Computed values

ScNi5 (F-43m)
functional: WC
computed band gap Eg: 0.00 eV

MoWHfTa (F-43m, cubic)
functional: TM
computed band gap Eg: 0.00 eV

Ag₄Nb (I4/m, tetragonal)
functional: HISS
computed band gap Eg: 0.00 eV

InCuTi (P6₃/mmc, hexagonal)
functional: DFT-HSE06
computed band gap Eg: 0.00 eV

CuZnGaSe3 (Cm)
functional: DFT-PBEsol
remark: doubtful: the gap is so narrow that the bands may be crossed or inverted
computed band gap Eg: 0.04 eV

CaO
functional: MS1
computed band gap Eg: 4.29 eV
observed: band gap = 7.03 eV

In₂AgCuSe₂Te₂ (P1, triclinic), +2.25% shear strain between [010] and [100]
functional: mBJ
computed band gap Eg: 0.66 eV

Zr₂As (I4/mmm, tetragonal), -1% uniaxial strain along [001]
functional: DFT-r2SCAN
computed band gap Eg: 0.00 eV

CuW₅ (Cmmm, orthorhombic)
functional: HISS
computed band gap Eg: 0.00 eV

vacancy-ordered double perovskite ZrCs₂Br₆
functional: M08-HX
computed band gap Eg: 6.38 eV
observed: ZrCs2Br6 (Fm-3m): optical gap = 3.76 eV (nanostructure, UV-visible absorption onset)

La3Y3Zn3Mg2Al (Imm2)
functional: DFT-HSE06
computed band gap Eg: 0.00 eV

ordered Cd₀.₅Zn₀.₅Se₀.₇₅Te₀.₂₅ (C2, monoclinic)
functional: WC
computed band gap Eg: 0.59 eV

PtMgLaGe₂ (I-4m2, tetragonal)
functional: SOGGA11
computed band gap Eg: 0.00 eV

rock salt SrO (Fm-3m, cubic)
functional: DD-PBE0
computed band gap Eg: 5.56 eV
observed: band gap = 5.7 eV

Al₄BAs₅ (R3m, rhombohedral)
functional: r2SCAN+rVV10
computed band gap Eg: 0.64 eV

Sn₂Cu₂Co (P3m1, trigonal), at 16 GPa
functional: HISS
computed band gap Eg: 0.00 eV

B₂Al₄P₅As (P3m1, trigonal), +1.5% biaxial strain in the (0001) plane
functional: AM05
computed band gap Eg: 0.58 eV

In₂GaZnAu₄Ca₂ (C222, orthorhombic), on the lattice of Ba2Au4ZnGaIn2
functional: HISS
computed band gap Eg: 0.00 eV

GaBaAs (P3m1, trigonal), on the lattice of BaGaSb
functional: HSE12s
computed band gap Eg: 0.67 eV

ScAlCO (R-3m)
functional: DFT-HSE06
computed band gap Eg: 1.19 eV

CoBaF₆ (R-3m, rhombohedral)
functional: DFT-PBEsol
computed band gap Eg: 0.00 eV

ordered PbZnS₁.₅Te₀.₅ (P3m1, trigonal)
functional: DFT-r2SCAN
computed band gap Eg: 0.74 eV

Al₄GaInP₂Sb₄ (Cm, monoclinic)
functional: HISS+SOC
computed band gap Eg: 1.53 eV

ordered Al₀.₇₅Ga₀.₂₅As₀.₂₅Sb₀.₇₅ (Pmm2, orthorhombic)
functional: HSE12
computed band gap Eg: 1.43 eV

Sn4SSeTe2 (R3m), at 3 GPa
functional: TASK
remark: doubtful: so small a gap may close between the k-points
computed band gap Eg: 0.03 eV

MoS₃ (Imma, orthorhombic)
functional: HISS
computed band gap Eg: 0.00 eV

CuMo (Pmma, orthorhombic)
functional: N12
computed band gap Eg: 0.00 eV

SrBaSi (Pnma, orthorhombic)
functional: DFT-PBEsol
computed band gap Eg: 0.00 eV

PbSe (P3m1)
functional: r2SCAN+rVV10
computed band gap Eg: 0.35 eV
observed: PbSe (phase not stated): band gap = 0.27 eV (300 K, direct, at L point)

TaMo₂TiSi₄ (Pmm2, orthorhombic)
functional: DFT-HSE06
computed band gap Eg: 0.00 eV

ordered Rb₀.₅K₀.₅CaAs (P4mm, tetragonal)
functional: evGW0@PBEsol
computed band gap Eg: 2.22 eV

SnLiCsF₆ (P312, trigonal)
functional: DSH
computed band gap Eg: 12.10 eV